Calculated properties

r²SCAN+rVV10 run on tetragonal cobalt dichloride [I-42d] finished: net magnetic moment μ = 0.0 μB/atom
HSEsol run on monoclinic Pb3S2I2 [C2/m] finished: volume = 34 Å3/atom
r2SCAN run on hexagonal Ca2Ru3Rh3B4 [P6/mmm] finished: calculated band gap Eg = 0.0 eV
r²SCAN+rVV10 run on Cs3ScBr6 [Fm-3m] finished: net magnetic moment μ = 0.0 μB/atom
PBE run on rhombohedral Gd2Mn2Cl [R-3m] finished: E_f = -0.6 eV atom⁻¹
r²SCAN+U run on orthorhombic Cs9Mn5F24 [Pmmm] finished: volume = 20 Å3/atom
r2SCAN run on tetragonal K3La2Ir2O12 [P-4] finished: largest local moment = 0.51 μ_B, spontaneous magnetization = 0.00 T, absolute DOS spin polarization at EF = 0.0 %, energy gain of the FM state over the most stable alternative spin configuration = -8 meV per magnetic atom
r2SCAN run on Ruddlesden-Popper Sr2ZrO4 [I4/mmm] finished: ρ_calc = 5.07 g/cc, decomposition energy (negative if stable) = 34 meV/atom, atomisation energy per atom = 6.33 eV atom⁻¹
HSE06, on r²SCAN's cells run on tetragonal Tl2CdGeSe4 [I-42m] finished: dE_g/dP (HSE06) = -112.6 meV per GPa
r²SCAN+rVV10 run on MnAsO4 [I41md] finished: largest local moment = 3.32 μ_B, spontaneous magnetization = 0.79 T, absolute DOS spin polarization at EF = 84 %, energy gain of the FM state over the most stable alternative spin configuration = 23 meV per magnetic atom
r²SCAN+rVV10 run on triclinic RbTlBr3 [P-1] finished: calculated band gap Eg = 2.2 eV
r2SCAN run on tetragonal Li2CrF6 [P42/mnm] finished: volume = 10 Å3/atom; vs experiment: Li2CrF6 (P21/c): volume = 10.38 Å³/atom (diffraction)
r²SCAN+U run on Li4Ni3F12 [P-1] finished: calculated band gap Eg = 1.0 eV
r2SCAN run on rhombohedral LiSn2P2 [R-3m] finished: net magnetic moment μ = 0.0 μB/atom
r2SCAN run on monoclinic Lu3Co2Ir5B2 [Cm] finished: E_f = -0.7 eV atom⁻¹
DD-r²SCANH with spin-orbit coupling run on monoclinic sodium zinc orthosilicate [Pc] finished: calculated band gap Eg = 7.4 eV